## WAs2 (tungsten diarsenide) (P6_422)
GW (G0W0@PBEsol) results
calculated VBM–CBM gap: 0.00 eV

## L12 Pd3Pt
r²SCAN results
average volume per atom: 15.0 Å3/atom

## Nb4AlC2As (P-6m2)
MACE-MPA-0 (machine-learned potential) results
lowest q = 0 optical phonon frequency ν_opt (minus sign if imaginary): 75.05 cm-1

## Mg2SnTe3 (Immm)
LDA results
GH: 28.47 GPa
isotropic Young's modulus in the Voigt–Reuss–Hill (VRH) scheme: 72.23 GPa
Voigt-Reuss-Hill Poisson ratio ν_VRH: 0.269
longitudinal acoustic velocity (polycrystalline average): 3.987 km/s
isotropic aggregate VS: 2.243 km/s
ΘD (elastic): 248.0 K

## HgRb2Se (Fm-3m)
GGA-PBEsol results
E_form: -0.73 eV atom⁻¹

## GaScSiZn (Pmmm)
WC+SOC results
calculated VBM–CBM gap: 0.00 eV

## NbAg3 (P4/nmm)
GGA-PBEsol results
E_form: 0.15 eV atom⁻¹

## alpha-Bi2O3 (P21/c)
GGA-PBEsol results
ε∞ (isotropic average): 6.868
directionally averaged long-wavelength refractive index: 2.621
measured: refractive index 2.42 (α (bismite), at 589 nm)

## ordered Cd0.25Zn0.75Se0.25Te0.75 (Amm2), (010)-plane biaxial strain: +0.5%
M08-HX results
calculated VBM–CBM gap: 4.20 eV

## MgTe6Zn5 (P3m1)
GGA-PBEsol results
B0: 47 GPa

## Mg4PdAu3Al2 (C2)
optB86b-vdW results
remark: doubtful: it includes the strain energy of another functional's geometry
E_form: -0.52 eV atom⁻¹

## NiGe (nickel monogermanide) (P2_13)
vdW-DF-cx results
average volume per atom: 12.9 Å3/atom
measured: NiGe (Pnma): volume 13.40 Å³/atom (diffraction)

## MgTe (Fm-3m), at 1 GPa
r²SCAN results
average volume per atom: 25.8 Å3/atom
measured: MgTe (P63mc) at ambient pressure: volume 32.42 Å³/atom (diffraction)

## MgRbSb (P4/nmm)
r²SCAN results
E_form: -0.73 eV atom⁻¹

## ordered Li0.5Na0.5NbSe3 (Pmm2)
GGA-PBEsol results
E_form: -0.62 eV atom⁻¹

## H6NaOsY (F-43m)
r2SCAN+rVV10+SOC results
E_form: -0.59 eV atom⁻¹

## Ir3Nb2 (Immm)
MACE-MPA-0 (machine-learned potential) results
remark: without LO-TO splitting
maximum zone-center phonon frequency (no LO-TO splitting): 191 cm-1

## IrMnTe (F-43m)
r²SCAN results
average volume per atom: 19.5 Å3/atom

## BaGePd2 (R-3m)
HSE06 results
density of states within about 0.2 eV of the Fermi energy: 0.519 states/eV per atom

## Rh2Ru (I4/mmm)
GGA-PBEsol results
average volume per atom: 13.4 Å3/atom

## zincblende cadmium(II) telluride, +2.25% [001]/[110] shear strain
PBEsol+D3(BJ) results
calculated VBM–CBM gap: 0.72 eV
measured: unstrained CdTe (β, F-43m): band gap 1.44 eV (300 K)

## CaV2O5 (Pmmn)
PBEsol+U results
highest spin magnetic moment among all atomic sites: 1.028 μB

## N5Nb3 (Cmcm)
GGA-PBEsol results
E_form: -0.97 eV atom⁻¹

## NaGeN (P63mc)
GGA-PBEsol results
lowest q = 0 optical phonon frequency ν_opt (minus sign if imaginary): 56.47 cm-1
isotropic average of the lattice thermal conductivity tensor at 300 K: 20.65 W/m·K
basal-plane (⊥ c) lattice thermal conductivity at T = 300 K: 28.48 W/m·K
c-axis lattice thermal conductivity at 300 K: 5.009 W/m·K
direction-averaged lattice contribution to the thermal conductivity at 300 K with every element isotopically pure: 24.01 W/m·K

## MnLi5 (Cmmm), on the lattice of MnPt5
HSEsol results
calculated VBM–CBM gap: 0.00 eV

## w-boron monoarsenide
GFN1-xTB (tight binding) results
average volume per atom: 13.1 Å3/atom
measured: BAs (F-43m): volume 13.63 Å³/atom (diffraction)

## SrNiAuCd (R3m)
GGA-PBEsol results
density of states within about 0.2 eV of the Fermi energy: 0.497 states/eV per atom
mean Fermi velocity ⟨vF⟩: 5.370 10⁵ m/s
GH: 22.58 GPa
isotropic Young's modulus in the Voigt–Reuss–Hill (VRH) scheme: 59.37 GPa
elastic stiffness constant C11: 107.8 GPa
elastic stiffness constant C12: 56.93 GPa

## Au2InMg3 (P4/mmm)
HSE06 results
E_form: -0.43 eV atom⁻¹

## At3La (Cmcm)
r2SCAN+D3(BJ) results
hole effective mass (harmonic mean over directions): 0.459 m_e

## AlHCl (I4/mmm)
mBJ results
calculated direct gap Eg,dir: 2.986 eV

## CdSiP2 (I-42d), at 2 GPa
HSE06 results
calculated direct gap Eg,dir: 1.978 eV
measured: CdSiP2 (I-42d) at ambient pressure: smallest direct gap 2.71 eV (300 K, reflectance spectra)

## ordered Cd0.25Hg0.25Zn0.5S (Amm2)
GGA-PBEsol results
hole effective mass (harmonic mean over directions): 0.240 m_e
GH: 23.79 GPa
isotropic Young's modulus in the Voigt–Reuss–Hill (VRH) scheme: 64.03 GPa
Voigt-Reuss-Hill Poisson ratio ν_VRH: 0.346
longitudinal acoustic velocity (polycrystalline average): 4.318 km/s